Calculated properties

Compound, Space group, System, Theory, Remark, Result, lab value
BaAuZn2Sn, I4mm, -, HISS, without LO-TO splitting, highest-frequency Γ mode without LO–TO splitting 161 cm-1, -
NbRhCu4, F-43m, external pressure of 6 GPa, r²SCAN, -, DOS within ~0.2 eV of EF 0.288 states/eV per atom, -
Au3Ag4, Immm, "ε_[010] = +2.4%, uniaxial", EAM (force field), -, volume 16.9 Å^3/atom, -
Mg2ZnCu2O5, Imm2, -, r2SCAN+rVV10, -, enthalpy of formation -1.65 eV atom⁻¹, -
YCu2Si2, I4/mmm, -, r²SCAN, -, DOS within ~0.2 eV of EF 0.223 states/eV per atom, -
FeNbF6, Fm-3m, -, PBEsol, -, lowest zone-center optical phonon frequency (negative if imaginary) 37.09 cm-1, -
Ta3HfV2C6, P4mm, -, WC, -, DOS within ~0.4 eV of EF 0.463 states/eV per atom, -
ZnHg2SeTe2, P3m1, -, PET-OMat-S (machine-learned potential), -, compression modulus 38 GPa, -
Zr3C2, P-3m1, -, rev-vdW-DF2, -, volume 15.5 Å^3/atom, -
CdAlPSe, R3m, -, LDA, -, harmonic mean of the directional hole effective masses 0.277 mₑ, -
AlAs, -, -1% isotropic strain within the (111) plane, r²SCAN, -, volume 22.5 Å^3/atom, unstrained AlAs (F-43m): volume = 22.67 Å³/atom (diffraction)
InAl5As3Sb3, P3m1, -1.5% isotropic strain within the (11-20) plane, sX-LDA, -, calculated min. direct gap 0.638 eV, -